First-principles data

EuNd₂Se₄ (#122) by PBE+U → formation energy per atom -2.21 eV/atom
ordered W₀.₁₂₅Mo₀.₈₇₅N (#187), +1% uniaxial deformation along [0001] by DFT (r2SCAN) → density of states within about 0.4 eV of the Fermi energy 0.371 states/eV per atom, E(ε) − E(0) 2.149 meV atom⁻¹, uniaxial stress (tension positive) 6.622 GPa
CdIn2Se4 (P-42m) by WC → computed minimum direct band gap 0.814 eV [experimental value: smallest direct gap = 1.73 eV (α, absorption edge)]
Zn₃SeTe₂ (#156), biaxial ε∥ = +1%, (0001) plane by DFT (r2SCAN) → out-of-plane strain normal to (0001) -0.530 %
PbZnTe₂ (#115) by PET-OMAD-S (machine-learned potential) → softest optical mode frequency at q = 0 (negative if unstable) 26.74 cm-1
ZrSnS₄, nanosheet, in-plane uniaxial ε = -1%, ⊥ shortest lattice translation by DFT (PBE) → mh* (harmonic average over directions) 0.347 mₑ, E(ε) − E(0) 0.729 meV atom⁻¹, uniaxial stress as force per unit width (positive for tension) -0.549 N/m
Ta₂Si (#140), +1.5% (001) biaxial strain, out-of-plane dimension fixed by DFT (PBE) → density of states within about 0.2 eV of the Fermi energy 0.569 states/eV per atom
InGaNAs (#160), biaxial ε∥ = +1.2%, (0001) plane by DFT (PBE) → density of states within about 0.2 eV of the Fermi energy 0.274 states/eV per atom, E(ε) − E(0) 1.267 meV atom⁻¹, mean biaxial stress (tension positive) 0.972 GPa
ordered Hg₀.₅Zn₀.₅S₀.₆₂₅Se₀.₃₇₅ (#8), +3% strain along [100], no Poisson relaxation by DFT (PBEsol) → mean nearest-neighbour distance 2.425 angstrom, shortest Hg–neighbor distance in the first coordination shell 2.549 angstrom, d_max from Hg to its first coordination shell 2.667 angstrom
La2HgPbSi2 (Imm2), +1.5% uniaxial strain along [100] by PW91 → density of states within about 0.2 eV of the Fermi energy 0.371 states/eV per atom
rock-salt CaS (Fm-3m), +1.2% biaxial strain in the (111) plane by DFT (PBE) → atomic volume 23.6 Å3/atom [experimental value: unstrained CaS (Fm-3m): volume = 23.03 Å³/atom (diffraction)]
Fe₂PtNi (#25) by DFT (PBEsol) → net magnetization 1.58 μB/atom